DFT results

Ti$_3$Nb$_2$Mo (P2$_1$/m) | r2SCAN | calculated energy gap: 0.00 eV
MnGa$_2$ (P$\bar{1}$) | r2SCAN | calculated energy gap: 0.00 eV
Bi$_2$(SeO$_4$)(TeO$_3$)$_2$ (C2/c) | an optimally tuned hybrid with spin-orbit coupling | calculated energy gap: 5.01 eV
gallium sesquioxide (Cc) | HSE06 | calculated energy gap: 3.97 eV; vs observed: Ga2O3 (C2/m): band gap 4.9 eV (direct)
SrCaMgP$_2$ (Cmc2$_1$) | HSE06 | calculated energy gap: 1.82 eV
GaSiO3 (P-31m) | HSE06 | calculated energy gap: 5.44 eV
MgAl$_2$Te$_4$ (I$\bar{4}$) | r2SCAN | calculated energy gap: 2.67 eV
Ca$_3$Mg$_2$Fe(CO$_3$)$_6$ (P$\bar{1}$) | HSE06 | calculated energy gap: 4.10 eV
ScGaO$_3$ (P6$_3$cm) | PBE0 | calculated energy gap: 5.71 eV
K$_2$NaCl$_3$ (P$\bar{3}$m1) | r2SCAN | calculated energy gap: 5.77 eV
Ca$_2$HfO$_4$ (Pbam) | r2SCAN | calculated energy gap: 4.37 eV
Sc7Tl3 (Cmmm) | r2SCAN | calculated energy gap: 0.00 eV
Ca$_3$(BO$_3$)As (P6$_3$/mmc) | HSE06 | calculated energy gap: 3.05 eV
MnBO3 (C2/c) | r²SCAN+U | calculated energy gap: 0.50 eV
barium zinc oxysulfide (Cmcm) | HSE06 | calculated energy gap: 3.38 eV; vs observed: optical gap 3.9 eV (give or take 0.3, at an unstated temperature, by diffuse-reflectance spectroscopy)
BaBe$_3$O$_4$ (P$\bar{6}$2c) | HSE06 | calculated energy gap: 5.88 eV